U4O11 (Cmmm) was studied in r2SCAN+U, where its largest atomic magnetic moment equals 0.88 μB, its saturation magnetization equals 0.00 T and its E(lowest non-FM order) − E(FM) equals -10 meV per magnetic atom.
Sr3CoO5 (I4/mcm) was studied in r2SCAN+U, where its largest atomic magnetic moment equals 2.94 μB, its saturation magnetization equals 0.00 T and its E(lowest non-FM order) − E(FM) equals -4 meV per magnetic atom.
Within r2SCAN, MgRh2O6 (P42/mnm) is found to have a largest atomic magnetic moment of 0.45 μB, a saturation magnetization of 0.00 T, a magnitude of the spin polarisation P at the Fermi energy of 0.0 % and an E(lowest non-FM order) − E(FM) of -8.2 meV per magnetic atom.
AgMn2BS4 (Pmn21) was studied in r2SCAN, where its largest atomic magnetic moment equals 4.10 μB, its saturation magnetization equals 0.00 T and its E(lowest non-FM order) − E(FM) equals -109 meV per magnetic atom.
Within r2SCAN, CaEr6Rh2Po2 (Imm2) (remark: 4f moments left out) is found to have a largest atomic magnetic moment of 0.13 μB, a saturation magnetization of 0.05 T and a magnitude of the spin polarisation P at the Fermi energy of 5 %.
Within r2SCAN, CeIr2B2 (I4/mmm) is found to have a largest atomic magnetic moment of 0.87 μB, a saturation magnetization of 0.14 T, a magnitude of the spin polarisation P at the Fermi energy of 55 % and an E(lowest non-FM order) − E(FM) of 6 meV per magnetic atom.
CrMoO3 (R-3) was studied in HSE06, where its largest atomic magnetic moment equals 2.40 μB and its saturation magnetization equals 0.00 T.
Within r2SCAN+U+rVV10, WBrCl2 (C2/m) is found to have a largest atomic magnetic moment of 1.90 μB, a saturation magnetization of 0.00 T and an E(lowest non-FM order) − E(FM) of -28 meV per magnetic atom.
Within PBE, Ni2Mn5O12 (P-1) is found to have a largest atomic magnetic moment of 2.34 μB, a saturation magnetization of 0.30 T and an E(lowest non-FM order) − E(FM) of -104 meV per magnetic atom.
Within PBE, Fe3N (P6322) is found to have a largest atomic magnetic moment of 1.94 μB, a saturation magnetization of 1.77 T, a magnitude of the spin polarisation P at the Fermi energy of 48 % and an E(lowest non-FM order) − E(FM) of 43 meV per magnetic atom. Measurements on it find an ordered moment of 2.2 μB (powder, for Fe, 4.2 K, time-of-flight neutron diffraction) and a saturation magnetisation of 1.407 T (ε, 298 K).
Y2Ni17 (R-3m) was studied in PBE, where its largest atomic magnetic moment equals 0.51 μB, its saturation magnetization equals 0.34 T, its magnitude of the spin polarisation P at the Fermi energy equals 68 % and its E(lowest non-FM order) − E(FM) equals 17 meV per magnetic atom. Experimentally, Y2Ni17 (P63/mmc) has a saturation moment per atom of 0.26 μB.
Ag2MnHfSe4 (I-42m) was studied in PBE, where its largest atomic magnetic moment equals 4.13 μB, its saturation magnetization equals 0.00 T and its E(lowest non-FM order) − E(FM) equals -12 meV per magnetic atom.
CsOsF6 (cesium hexafluoroosmate(V)) (R-3) was studied in r2SCAN, where its largest atomic magnetic moment equals 1.42 μB, its saturation magnetization equals 0.00 T and its E(lowest non-FM order) − E(FM) equals -1 meV per magnetic atom.
Cs2NiSnBr6 (Fm-3m) was studied in r2SCAN+rVV10, where its largest atomic magnetic moment equals 1.45 μB, its saturation magnetization equals 0.00 T and its E(lowest non-FM order) − E(FM) equals -74 meV per magnetic atom.
Within r2SCAN+rVV10, Eu2FeP2 (P-3m1) (remark: the magnetic order is undecided) is found to have a largest atomic magnetic moment of 6.58 μB, a saturation magnetization of 1.08 T, a magnitude of the spin polarisation P at the Fermi energy of 94 % and an E(lowest non-FM order) − E(FM) of -84.7 meV per magnetic atom.
Within r2SCAN+U, Cs2NaMnBr6 (C2/m) (remark: the magnetic order is undecided) is found to have a largest atomic magnetic moment of 4.07 μB, a saturation magnetization of 0.14 T and an E(lowest non-FM order) − E(FM) of 0.0 meV per magnetic atom.
Within r2SCAN+U, K2Cr2NF5 (P4/mmm) is found to have a largest atomic magnetic moment of 2.02 μB, a saturation magnetization of 0.00 T and an E(lowest non-FM order) − E(FM) of -59 meV per magnetic atom.
Within r2SCAN+U+rVV10, WF3 (tungsten trifluoride) (Pnma) is found to have a largest atomic magnetic moment of 1.50 μB, a saturation magnetization of 0.00 T and an E(lowest non-FM order) − E(FM) of -10 meV per magnetic atom.
Within r2SCAN, Ti3O5 (trititanium pentoxide) (C2/m) (remark: the magnetic order is undecided) is found to have a largest atomic magnetic moment of 0.10 μB and a magnitude of the spin polarisation P at the Fermi energy of 24 %.
Within r2SCAN, V5Mn4Cu (P4/mmm) (remark: the magnetic order is undecided) is found to have a largest atomic magnetic moment of 2.69 μB, a saturation magnetization of 0.00 T and a magnitude of the spin polarisation P at the Fermi energy of 0.0 %.
Ag2TcCl6 (R-3) was studied in r2SCAN+rVV10, where its largest atomic magnetic moment equals 2.00 μB, its saturation magnetization equals 0.00 T and its E(lowest non-FM order) − E(FM) equals -16 meV per magnetic atom.
Ag2RuO2(AsO4) (P-1) was studied in PBEsol, where its largest atomic magnetic moment equals 0.76 μB, its saturation magnetization equals 0.00 T and its E(lowest non-FM order) − E(FM) equals -16 meV per magnetic atom.
Within r2SCAN+U, NiCoF6 (P21/c) is found to have a largest atomic magnetic moment of 1.70 μB, a saturation magnetization of 0.39 T and an E(lowest non-FM order) − E(FM) of 9 meV per magnetic atom.
Li9Ni4Ti3O16 (R3m) was studied in r2SCAN+U, where its largest atomic magnetic moment equals 1.45 μB, its saturation magnetization equals 0.21 T, its magnitude of the spin polarisation P at the Fermi energy equals 99 % and its E(lowest non-FM order) − E(FM) equals 69.7 meV per magnetic atom.